DFT results

compound  space group  case  theory  calculated smallest direct gap [eV]  measured
RuO$_{4}$  C2/c  -1% biaxial strain parallel to (001)  GW (G₀W₀@PBEsol)  4.794  -
Li$_{2}$HgSiS$_{3}$Se  Cm  -  r²SCAN  2.185  -
C$_{30}$H$_{12}$O$_{4}$  P$\bar{1}$  -  DSH  2.705  C30H12O4 (P-1): optical gap = 2.2 eV (film, UV-vis absorption onset)
Sr$_{2}$SnO$_{4}$  P2$_{1}$/c  [010] axis strained uniaxially by +1.6%  PBEsol  2.358  unstrained Sr2SnO4 (Cmce): optical gap = 4.6 eV (roughly, at an unstated temperature, by optical absorption)